According to vdW-DF-cx, CdSb-type zinc monoantimonide has a longitudinal acoustic velocity (vL) of 3.85 km s⁻¹, a S-wave velocity VS of 2.17 km s⁻¹ and a TD of 248 K. As measured, it has a longitudinal speed of sound of 3.91 km/s (at room temperature, from ultrasonic elastic constants), a transverse speed of sound of 2.25 km/s (at room temperature, from ultrasonic elastic constants) and a Debye temperature of 248 K (orthorhombic ZnSb, single crystal, calorimetric, heat capacity).
According to B3LYP, CsSbS₂ (P2₁/c) (at the r2SCAN+rVV10 geometry) has a calculated lowest direct bandgap of 3.22 eV.
At the HSE06+D3 level, cubic perovskite rubidium calcium fluoride shows a formation energy per atom of -3.67 eV atom⁻¹.
At the optB86b-vdW level, ScAg₂ (I4/mmm) shows a cell parameter a of 3.527 Å and a lattice constant c of 8.868 Å. In experiments on ScAg2 (I4/mmm), a = 3.519, c = 8.992 Å (MoSi2 type).
According to revPBE+D3, α-K₂Hg₃Sn₂S₈ has a calculated lowest direct bandgap of 1.87 eV.
At the r2SCANh level, EuIrGe₃ (I4mm) shows a cell parameter a of 4.433 Å and a lattice constant c of 10.005 Å. Experiment gives it a = 4.43, c = 10.041 Å (tetragonal BaNiSn3-type, powder XRD).
At the AM05 level, galena (lead sulfide) (Fm3̄m) shows a bulk modulus of 58 GPa. Experiment gives PbS (Fm-3m) a bulk modulus of 52.9 GPa.
At the B3LYP level, ilmenite iron(II) titanate (R3̄) shows a mean atomic volume of 10.8 Å3/atom. As measured, FeTiO3 (R-3) has a volume of 10.53 Å³/atom (diffraction).